How well do first-principles methods describe C6H20CoN2O12 (P-1)?

### Volume
| source | value | notes |
|---|---|---|
| r2SCAN+U+rVV10 | 8.04 Å³/atom | calculated |
| expt. | 8.52 Å³/atom | 298 K, diffraction |